Benchmark for C6H7N3O3 (P212121)

Volume
- calculated, r²SCAN+rVV10: 8.95 Å³/atom
- experiment: 9.69 Å³/atom (298 K, diffraction)